First-principles data

Calculations on Ba$_{2}$Au (I4/mmm) with MACE-MPA-0 (machine-learned potential) yield a lowest zone-centre optic mode frequency (negative when imaginary) of 44.47 cm⁻¹.
Calculations on Ta2ZrSi2C5 (P3m1) with PET-MAD-S 1.6 (machine-learned potential) yield an elastic stiffness constant C$_{44}$ of 26.63 GPa, a Poisson's ratio from the Hill-averaged bulk and shear moduli of 0.348, a longitudinal wave speed c$_{L}$ in a polycrystal of 6.245 km s⁻¹, a transverse sound velocity v$_{t}$ of the polycrystalline aggregate of 3.017 km s⁻¹ and a Debye temperature Θ$_{D}$ from the average sound velocity of 429.1 K.
Calculations on In2NP (Pmn21) with GGA-PBEsol yield a volume of 19.8 Å³ per atom.
With BEEF-vdW, we obtain for TlBiS$_{2}$ (R3m) a volume of 29.0 Å³ per atom. In the lab, TlBiS2 (R-3m) shows a volume of 26.59 Å³/atom (295 K, diffraction).
Calculations on WGe$_{5}$C$_{6}$ (C222) (at a pressure of 3 GPa) with r²SCAN yield a unit-cell parameter a of 4.578 Å, a lattice constant b of 13.91 Å, a lattice constant c of 4.591 Å, a density of 7.034 g/cm^3, an average nearest-neighbour interatomic distance of 1.988 Å and a minimum first-shell coordination distance d$_{min}$ of Ge of 1.979 Å.
With GGA-PBEsol, we obtain for scheelite-type ScVO$_{4}$ (I4$_{1}$/a) a volume of 10.3 Å³ per atom. In experiments on ScVO4 (I41/amd), the volume is 11.79 Å³/atom (296 K, diffraction).
With PET-OMat-S (machine-learned potential), we obtain for AgNi$_{3}$AuSn (R3m) a heat of formation of 0.06 eV atom⁻¹.
With Stillinger-Weber (force field), we obtain for ZnHg$_{3}$S$_{4}$ (Amm2) a volume of 25.9 Å³ per atom.
With CHGNet 0.3.0+D3(BJ) (machine-learned potential), we obtain for W$_{3}$MoS$_{5}$Se$_{3}$ (P3m1) (uniaxial strain ε = -0.8% along [11$\bar{2}$0]) (remark: without LO-TO splitting) a top zone-centre optical mode of 418 cm⁻¹.
Calculations on TlNbO$_{4}$ (P2/c) with GGA-PBEsol yield a lowest zone-centre optic mode frequency (negative when imaginary) of 81.78 cm⁻¹, an orientationally averaged electronic relative permittivity ε$_{r}$,∞ of 6.573 and a static refractive index n(0) averaged over directions of 2.564.
Calculations on Ta$_{5}$Ni$_{2}$ (I4/mmm) with GGA-PBEsol yield a near-Fermi-level density of states (DOS, window half-width ≈ 0.2 eV) of 0.916 states/eV per atom, a Hill shear modulus of 70.85 GPa, a polycrystalline Young's modulus (Hill) of 191.6 GPa, an elastic stiffness constant C$_{11}$ of 284.8 GPa, an elastic stiffness constant C$_{12}$ of 189.4 GPa and an elastic stiffness constant C$_{13}$ of 175.4 GPa.
Calculations on gamma-Ge$_{3}$N$_{4}$ (under uniaxial strain of +2% in the [001] direction, other dimensions fixed) with GGA-PBEsol yield a lowest zone-centre optic mode frequency (negative when imaginary) of 141.7 cm⁻¹.
Calculations on Mo3WSe12 (R-3) with r²SCAN yield a volume of 22.0 Å³ per atom.
With DFT-LDA, we obtain for MoNiAl$_{2}$ (Fm$\bar{3}$m) ((001) in-plane biaxial strain of +3%, no out-of-plane cell relaxation) (remark: doubtful) a strain energy of 26.80 meV/atom.
With HSE03+SOC, we obtain for TiSe$_{2}$Br$_{2}$ (C2/m) a calculated band gap of 1.52 eV.
With PET-OMat-S (machine-learned potential), we obtain for Y$_{2}$CdCu$_{3}$ (P4mm) a volume of 19.4 Å³ per atom.
Calculations on As3AlN4 (R3m) with r²SCAN yield a volume of 16.2 Å³ per atom.
With r2SCAN+D3(BJ), we obtain for NbWSSe$_{3}$ (P3m1) (-0.8% (0001) biaxial strain) (remark: without LO-TO splitting) a top zone-centre optical mode of 393 cm⁻¹.
With rigid-ion Morse (force field), we obtain for tetragonal ZrO$_{2}$ (uniaxial strain ε = +2% along [001]) (remark: doubtful) a strain energy of 8.521 meV/atom and a uniaxial normal stress (compression negative) of 12.30 GPa.
Calculations on CoNi5 (P4/mmm) with BLYP+SOC yield a near-Fermi-level density of states (DOS, window half-width ≈ 0.2 eV) of 1.361 states/eV per atom, a maximum atom-resolved spin moment of 1.668 μ_B and a highest atom-resolved orbital moment m$_{L}$ in absolute value of 0.081 μ_B.
With PBEsol+SOC, we obtain for AgSbSn (I4mm) (remark: doubtful: it includes the strain energy of another functional's geometry) a heat of formation of 0.08 eV atom⁻¹.
Calculations on AgYSn$_{2}$ (P4/mmm) (cell parameters taken from MgYSn$_{2}$) with HSE (remark: doubtful) yield a mean Fermi speed of 7.660 10⁵ m/s.
Calculations on SiSn (Pmma) with HSE yield a volume of 26.8 Å³ per atom.
With HSE, we obtain for Cs$_{2}$KOCl (P4/mmm) a calculated E$_{g}$ (direct) of 1.633 eV.